BeZnSe₂ (beryllium zinc selenide) (Pmc2₁) was studied in HSE06, where its calculated electronic band gap equals 3.44 eV.
Mg2Zn3 (R-3m) was studied in HSE06, where its calculated electronic band gap equals 0.00 eV.
LiVSeS₂ (Cm) was studied in TASK, where its calculated electronic band gap equals 1.22 eV.
silver tetracyanoborate (P4̄3m) (+1.5% [111] uniaxial strain) was studied in PBEsol, where its calculated electronic band gap equals 4.17 eV.
Within HSE06, Ga₃AlP₂Sb₂ (Cmm2) (ε = +4.5% along [001], all other strain components zero) is found to have a calculated electronic band gap of 0.75 eV.
Na₂CuTaS₄ (sodium copper tantalum sulfide) (I4̄2m) was studied in HSEsol, where its calculated electronic band gap equals 2.14 eV.
Cu₂GaAlOSe₃ (P1) was studied in HSE06, where its calculated electronic band gap equals 1.31 eV.
intermetallic RuIr₃Ga₄ (Im3̄m) was studied in HSE06, where its calculated electronic band gap equals 0.00 eV.
Within evGW0@PBEsol, α-cristobalite SiO2 (P41212) is found to have a calculated electronic band gap of 9.02 eV. As measured, SiO2 (quartz, P3121) has a band gap of 9.0 eV (approximate).
Within LDA, InAlTe3 (Cmc21) is found to have a calculated electronic band gap of 0.42 eV.
MgZn2SeTeS (Cm) was studied in r2SCAN, where its calculated electronic band gap equals 1.65 eV.
Cu₂GaBiO₆ (copper gallium bismuth oxide) (R3) was studied in LDA, where its calculated electronic band gap equals 0.00 eV.
arsenic(III) oxide (P4̄2₁c) was studied in r2SCAN+SOC, where its calculated electronic band gap equals 3.52 eV. As measured, As2O3 (phase not stated) has a band gap of 4.0 eV.
Y₃GaAlN₅ (yttrium gallium aluminum nitride) (I4mm) was studied in PBEsol, where its calculated electronic band gap equals 0.19 eV.
intermetallic Nb₅W (C2/m) was studied in WC, where its calculated electronic band gap equals 0.00 eV.
WGeSi (C2/c) was studied in HSE06, where its calculated electronic band gap equals 0.00 eV.
Within HSE12s, intermetallic ZrTi₂Ru₃ (P4/mmm) is found to have a calculated electronic band gap of 0.00 eV.
Ba₂NF (R3̄m) ((0001) biaxial strain, ε = +0.8%) was studied in PBEsol, where its calculated electronic band gap equals 0.88 eV.
Within mTASK, MgHg3ZnTe5 (R3m) (+1.2% uniaxial strain along [11-20]) is found to have a calculated electronic band gap of 0.40 eV.
Within N12, Ca3SrTaNbO9 (P3m1) is found to have a calculated electronic band gap of 3.26 eV.
Within HSE06+D3(BJ), Lu₂IClBr₄ (P1) (with the lattice vectors of In₂IClBr₄) is found to have a calculated electronic band gap of 4.23 eV.
CdZn2S3 (Imm2) was studied in HSE06, where its calculated electronic band gap equals 2.88 eV.
delafossite AgAlO2 (R-3m) (+1.5% shear strain between [0001] and [11-20]) was studied in PBEsol, where its calculated electronic band gap equals 1.49 eV. Experimentally, unstrained AgAlO2 (3-layer polytype, R-3m) has a band gap of 3.2 eV (powder, diffuse reflectance).
HfMoGe₄ (hafnium molybdenum germanide) (C2/m) (with the lattice vectors of NbMoGe₄) was studied in HSE06, where its calculated electronic band gap equals 0.00 eV.
base-centered orthorhombic (BCO) NiTi ((001) biaxial strain, ε = -1%) was studied in HSEsol, where its calculated electronic band gap equals 0.00 eV. Experimentally, unstrained NiTi (austenite, Pm-3m) has a band gap of 0 eV (metallic, no gap).
In2SeS (P2/m) was studied in HSE06+D3(BJ), where its calculated electronic band gap equals 1.37 eV.
β-boron trioxide was studied in r2SCAN, where its calculated electronic band gap equals 9.36 eV. Experimentally, B2O3 (amorphous) has an optical gap of 7.2 eV (UV absorption edge).
Zn2STe (R3m) (+5.4% shear strain between [0001] and [1-100]) was studied in DD-r2SCANH, where its calculated electronic band gap equals 1.54 eV. In the lab, unstrained ZnS0.5Te0.5 (alloy) shows a band gap of 2.36 eV.
TaTiSi₄ (tantalum titanium silicide) (Cm) was studied in rMS-RPBEl, where its calculated electronic band gap equals 0.00 eV.
Within LDA, CaScCu₂Ge₂ (calcium scandium copper germanide) (P3̄m1) is found to have a calculated electronic band gap of 0.00 eV.
BaSrSi (F-43m) was studied in PBEsol (remark: doubtful: the gap is so narrow that the bands may be crossed or inverted), where its calculated electronic band gap equals 0.07 eV.
delafossite PtCoO₂ (biaxially strained by +2.4% in the (0001) plane, cell otherwise fixed) was studied in v2-sregTM, where its calculated electronic band gap equals 0.00 eV. In experiments on unstrained PtCoO2 (delafossite 3R, R-3m), the band gap is 0 eV (metallic, no gap).